Formula, Symmetry, System, lab value, Functional, Remark, Result
zircon-type holmium orthovanadate, -, -, band gap 3.79 eV (optical absorption), B3LYP, 4f levels left out, calculated band gap 4.8 eV
calcite-type iron borate, -, -, -, r²SCAN+D3, D3 may have made this false, formation energy -2.1 eV/atom
B1 lead(II) sulfide, -, cell and ions relaxed in r2SCAN+rVV10, band gap 0.42 eV (300 K), TASK, -, calculated band gap 1.4 eV
spinel mercury chromium sulfide, -, -, -, LAK, without LO-TO splitting, highest zone-center phonon frequency 373 cm-1
rock salt potassium hydride, -, -, a = 5.708 Å (fcc), GGA-PBEsol, -, lattice constant a 5.601 Å
L12 Pd₃Pb, -, -, formation enthalpy -118.4 kJ/mol (high-temperature direct synthesis calorimetry), BEEF-vdW, -, formation energy -0.3 eV/atom
skutterudite rhodium triarsenide, -, -, -, r²SCAN+rVV10, -, formation energy -0.5 eV/atom
orthorhombic chromium arsenide, -, -, -, r²SCAN+rVV10, -, bulk modulus 107 GPa
HoPt3, Pm-3m, -, volume 16.71 Å³/atom (diffraction), GGA-PBE, -, volume 17 Å³/atom
zinc-blende GaP, F-43m, -, C44 70.3 GPa (298 K), GGA-PBE, -, elastic constant C33 125 GPa; elastic constant C44 64.6 GPa; elastic constant C66 64.6 GPa
trirutile-type magnesium tantalate, -, at the r2SCAN+D4 geometry, -, r²SCAN, -, electronic permittivity 4.68
antifluorite sodium sulphide, "Fm3̄m, No. 225", -, "formation enthalpy -372 kJ/mol (cubic, 298 K)", rVV10, -, formation energy -1.2 eV/atom
scandium aluminate perovskite, -, structure relaxed at the r²SCAN level, "bulk modulus 218 GPa (orthorhombic perovskite, 298 K)", "AFQMC, under hydrostatic pressure", "in a supercell of 20 atoms, carried to the infinite crystal by the RPA", bulk modulus 228 GPa
fcc aluminum, -, -, "shear modulus 25 GPa, Young's modulus 69 GPa (wire), Poisson's ratio 0.355 (polycrystal, rolled), C11 108.2 GPa (fcc), C12 61.3 GPa (cubic, single crystal, 298 K)", r²SCAN, -, isotropic shear modulus 44.1 GPa; isotropic Young's modulus 115 GPa; isotropic Poisson's ratio 0.297; elastic constant C11 146 GPa; elastic constant C12 68.5 GPa; elastic constant C13 68.5 GPa
chalcopyrite cadmium tin phosphide, "I4̄2d, No. 122", at the r2SCAN+D4 geometry, "refractive index 3.1 (chalcopyrite, at 1600 nm)", r²SCAN, "of the electrons alone, at long wavelengths", refractive index 3.26; birefringence 0.0452
zirconium tetrachloride (ZrCl₄), "P2/c, No. 13", -, formation enthalpy -230 kcal/mol (298 K), HSE, -, formation energy -2.0 eV/atom